First-principles data

Al4MgLi3 in P-4m2, tetragonal was studied in PET-OMAD-S (machine-learned potential) (remark: without LO-TO splitting), where its highest phonon wavenumber at q = 0 (without LO–TO splitting) equals 361 cm-1.
TaFeLaBaO6 in I-4, tetragonal (-2.4% uniaxial strain along [100], other dimensions held) was studied in PBEsol (remark: doubtful), where its strain-induced change in total energy equals 6.217 meV atom⁻¹.
C2H6Cd in P21/c was studied in LDA (remark: doubtful), where its harmonic average of the effective mass of holes over crystal directions equals 1.711 m_0.
Within r2SCAN, InFe2Ti2 in P4/mbm, tetragonal (remark: doubtful) is found to have an index of refraction at 589 nm of 3.256, an index of refraction at 193 nm of 1.320 and a k (193 nm) of 2.329.
Within r2SCAN, PtIrBaSe6 in P312, trigonal is found to have a volume per atom of 28.9 Å³/atom.
Within r2SCAN, pyrite-type PdSe2 (at 4 GPa) is found to have an a-axis lattice constant of 6.156 Å, a density of 7.527 g/cc and an average nearest-neighbor distance ⟨dNN⟩ of 2.450 Å. Experimentally, PdSe2 (distorted pyrite-type orthorhombic, Pbca) at ambient pressure has a density of 6.77 g/cm³.
α-GeSe in Pnma (-3% biaxial strain in the (001) plane) was studied in r2SCAN+rVV10, where its volume per atom equals 23.2 Å³/atom. In experiments on unstrained GeSe (Pnma), the volume is 22.91 Å³/atom (diffraction).
Ni2Pd2CoFe5 in P4/mmm, tetragonal was studied in PET-OMat-S (machine-learned potential), where its volume per atom equals 12.3 Å³/atom.
Within OFR2, CdNi3 in I4/mmm, tetragonal is found to have an E_form of 0.14 eV/atom.
Within PBEsol, Sr2PdH4 in I4/mmm (on the lattice of Ca2PdH4) is found to have an elastic stiffness c33 of 121.0 GPa, an elastic stiffness c44 of 34.66 GPa, a ν_VRH of 0.314, a longitudinal sound speed in the polycrystalline material of 4.871 km/s, a transverse elastic wave velocity in the polycrystal of 2.537 km/s and a Debye temperature ΘD from the average sound velocity of 370.0 K.
Rh5Ge in C2/m, monoclinic (at 9 GPa) was studied in r2SCAN, where its density of states within about 0.2 eV of the Fermi energy equals 1.059 states/eV per atom.
Within r2SCAN, La3B2C2N2 in C2/m (+1% biaxial strain in the (100) plane, other dimensions held) is found to have a density of states within about 0.2 eV of the Fermi energy of 0.227 states/eV per atom, a strain-induced change in total energy of 1.985 meV atom⁻¹ and an average in-plane stress (tensile positive) of 2.154 GPa.
Within PET-OMat-S (machine-learned potential), Ta4Ca3NaN8 in R-3m, rhombohedral (+1.5% uniaxial strain along [11-20]) is found to have a volume per atom of 12.2 Å³/atom.
W2FePt9 in P4/mmm was studied in HSE06, where its magnetic moment equals 0.16 μB per atom.
ScSb3Se4Te2 in Cm, monoclinic (-1% uniaxial strain along [010]) was studied in revPBE0, where its calculated electronic band gap equals 1.54 eV.
Ni2PtMo3 in Cmmm, orthorhombic was studied in SevenNet-0 (machine-learned potential) (remark: doubtful: it relaxed to a cell whose proportions differ from the given one's by over 8%), where its E_form equals -0.19 eV/atom.
Ni2PtFeMn2 in P3m1, trigonal was studied in LDA+SOC, where its density of states within about 0.2 eV of the Fermi energy equals 1.276 states/eV per atom, its maximum site-projected spin moment equals 3.258 μ_B and its maximum absolute site-resolved orbital moment m_orb equals 0.068 μ_B.
CClN in I4mm, tetragonal (at 4.5 GPa) was studied in vdW-DF3-opt1, where its electron effective mass equals 1.07 m_0.
Within r2SCAN, PdTl2F3Br in Amm2, orthorhombic (+2.25% shear strain between [001] and [100]) is found to have an electron effective mass of 0.94 m_0.
Within TASK, Sr2CaBi2 in Cmc21 is found to have a calculated electronic band gap of 1.37 eV.
Ga3Zn3Cd2 in R32, rhombohedral was studied in PBEsol, where its softest optical mode frequency at q = 0 (negative if unstable) equals 37.61 cm-1.
Within HSE12, Mg3N2 in P63/mmc, hexagonal is found to have a calculated electronic band gap of 2.85 eV. In the lab, Mg3N2 (Ia-3) shows a band gap of 2.8 eV.
ScS4 in P4/mcc, tetragonal was studied in HSE06, where its calculated electronic band gap equals 0.00 eV.
Within evGW0@PBEsol, Au2CO3 in P21/m, monoclinic is found to have a calculated electronic band gap of 1.47 eV.
Within MACE-MPA-0+D3(BJ) (machine-learned potential), CaLu2O4 in Fd-3m is found to have a GH of 48.96 GPa, a Young's modulus (Voigt–Reuss–Hill average) of 129.4 GPa, an elastic stiffness c11 of 161.7 GPa, an elastic stiffness c12 of 100.5 GPa, an elastic stiffness c44 of 67.10 GPa and a ν_VRH of 0.322.
BiCaPO6 in P312, trigonal was studied in revTPSS, where its electron effective mass equals 0.46 m_0.
Within HSE06, Cd2Ge3O8 in C2/m is found to have a volume per atom of 11.4 Å³/atom.
C16H22Br6F2P2Sn in P-1, triclinic was studied in SevenNet-l3i5+D3(BJ) (machine-learned potential) (remark: without LO-TO splitting), where its highest phonon wavenumber at q = 0 (without LO–TO splitting) equals 3147 cm-1.
Pb6S2SeTe3 in C2/m, monoclinic (+1.5% biaxial strain in the (001) plane) was studied in rMGGAC, where its energy at which optical absorption first reaches 10 per micrometre equals 1.862 eV, its R(589 nm) equals 47.46 %, its k (589 nm) equals 0.936, its index of refraction at 193 nm equals 0.979 and its k (193 nm) equals 1.559.
Within PBEsol, AgKC2N2 in R-3m, rhombohedral (-3% uniaxial strain along [1-100], other dimensions held) is found to have a calculated direct band gap of 3.330 eV.
Within HSE06, AlSiGe2C3N in Pm, monoclinic is found to have a calculated electronic band gap of 3.08 eV.
Within LDA, Mo3NbSe8 in P-6m2 is found to have a density of states within about 0.4 eV of the Fermi energy of 0.233 states/eV per atom.